| Formula | Symmetry | Case | Method | Remark | Result | experiment |
|---|---|---|---|---|---|---|
| Zr5P2Se4 | C2/m | neutral P interstitial, 33-atom cell | rVV10 | - | maximum atomic displacement in the host lattice 0.185 Å | - |
| Ba4Ca3MgGe4 | Pm, monoclinic | - | mTASK | - | calculated Eg 1.04 eV | - |
| In2Ga4PSb5 | P3m1 | neutral P vacancy, 48-atom cell | DFT-PBEsol | doubtful: the moment doesn't fit the electron count, so bands are partly filled on this k-mesh | total spin moment ms of the cell 0.544 μ_B; maximum local spin moment 0.042 μ_B | - |
| Cu2Ti3CrS8 | R-3m, rhombohedral | neutral Cr on the Ti site, 28-atom cell | DFT-PBEsol | not the ground state | electronic density of states near the Fermi level (within about 0.4 eV) 0.358 states/eV per atom; maximum local spin moment 2.572 μ_B | - |
| ZrTa8Nb2 | C2/m, monoclinic | (001) surface, 21.4 Å film | r2SCAN+D3(BJ)+SOC | - | electronic density of states near the Fermi level (within about 0.2 eV) 1.284 states/eV per atom | - |
| Ba2HfSe4 | I4/mmm, tetragonal | - | DFT-HSE06 | - | average volume per atom 31.2 Å^3/atom | - |
| SrNiCuSi | R3m | (11-20) surface, 10.1 Å film | DFT-HSE06 | - | electronic density of states near the Fermi level (within about 0.2 eV) 0.470 states/eV per atom | - |
| Ti2Ta3NbMo10 | Pmmm, orthorhombic | - | DFT-r2SCAN | - | calculated Eg 0.00 eV | - |
| Ca | - | (0001) thin film, about 13 Å thick | DFT-HSE06 | - | calculated Eg 0.00 eV | - |
| ordered Sn0.3Ge0.6Si0.1 | Cm, monoclinic | Pb substitutional on Sn (site 1 of 3), 1 in 9 | HSE03 | - | electronic density of states near the Fermi level (within about 0.4 eV) 0.026 states/eV per atom | - |
| Zr4RuAlC2 | P-6m2, hexagonal | - | MS1 | - | electronic density of states near the Fermi level (within about 0.2 eV) 0.603 states/eV per atom | - |
| TaPd9Zn2 | P4/mmm, tetragonal | neutral Zn vacancy, 48-atom cell, from the pure elements | DFT-r2SCAN | - | formation energy 2.60 eV | - |
| A15 Mo3Ge | Pm-3n, cubic | - | DFT-HSE06 | - | electronic density of states near the Fermi level (within about 0.4 eV) 0.399 states/eV per atom | - |
| Na2CN2 | C2/m | (010) surface, 14.8 Å film | N12 | - | ionisation energy 4.10 eV | - |
| MnCo3Ga4 | P4/mmm | - | DFT-HSE06 | doubtful: it includes the strain energy of another functional's geometry | formation enthalpy -0.09 eV atom⁻¹ | - |
| Ga3Al2P3Sb2 | R3m, rhombohedral | - | DFT-r2SCAN | - | electronic density of states near the Fermi level (within about 0.4 eV) 0.029 states/eV per atom | - |
| CrI3 | P-31m | neutral I vacancy, 24-atom cell | r2SCAN0 | - | total spin moment ms of the cell 19 μ_B; maximum local spin moment 3.678 μ_B | - |
| ordered Ta0.5Nb0.5W2 | P-3m1, trigonal | - | optPBE-vdW | - | electronic density of states near the Fermi level (within about 0.2 eV) 0.437 states/eV per atom | - |
| Nb8Mo | I4/mmm, tetragonal | (100) surface, 9.8 Å film | DFT-HSE06 | doubtful: it includes the strain energy of another functional's geometry | surface energy σ 2.46 J m⁻² | - |
| Rb2PBr5 | - | (100) thin film, about 12 Å thick (on the ordered crystal's own axes), with I for the outermost Br | DFT-PBEsol | - | ionisation energy 5.71 eV | - |
| Zr2AuAl2 | P4/mbm, tetragonal | (100) surface, 16.4 Å film | HISS+SOC | - | calculated Eg 0.00 eV | - |
| SiS2 | - | Ga substitutional on Si in a sheet, 11.1% Ga | DFT-r2SCAN | - | geometric thickness (center to center of the outermost atoms) 2.691 Å; mean distance between the dopant and its 6 nearest neighbours 2.419 Å; relative change in area per atom 0.645 % | - |
| TiSe2 | R-3m, rhombohedral | - | LDA (VWN) | - | calculated Eg 0.00 eV | TiSe2 (1T, normal (undistorted) phase, P-3m1): band gap = 0.08 eV (single crystal, ARPES) |
| LaNb2Fe9 | C2/m, monoclinic | Ta substitutional on Nb, 1 in 6 | MACE-MPA-0 (machine-learned potential) | - | energy of substitution -0.18 eV | - |
| ordered Sn0.1875Si0.8125 | Pm, monoclinic | - | DFT-HSE06 | - | calculated widest DOS gap near the Fermi level EF 0.465 eV; calculated ε(lowest unoccupied) − ε(highest occupied) 0.465 eV | - |
| Cs2TaOCl5 | I4mm, tetragonal | neutral O vacancy, 36-atom cell, from the pure elements | DFT-r2SCAN | - | formation energy 5.59 eV | - |
| FrCuCl3 | C2/c, monoclinic | - | DFT-HSE06 | - | calculated ε(lowest unoccupied) − ε(highest occupied) 2.769 eV; maximum local spin moment 0.661 μ_B | - |
| GaAs | Cmc21, orthorhombic | - | rev-vdW-DF2 | - | calculated Eg 0.35 eV | GaAs (F-43m): band gap = 1.42 eV (298 K, direct) |
| Ni3Cu2 | R-3m | (10-11) surface, 4.3 Å film | optB88-vdW | - | calculated Eg 0.00 eV | - |
| U2Co2In | P4/mbm, tetragonal | - | DFT-HSE06 | - | electronic density of states near the Fermi level (within about 0.4 eV) 0.866 states/eV per atom | - |
| gamma TiAl | - | - | r2SCAN+SOC | - | electronic density of states near the Fermi level (within about 0.4 eV) 0.807 states/eV per atom | - |
| TlInTiF6 | Cm, monoclinic | (010) surface, 9.1 Å film | DFT-HSE06 | - | ionisation energy 7.27 eV | - |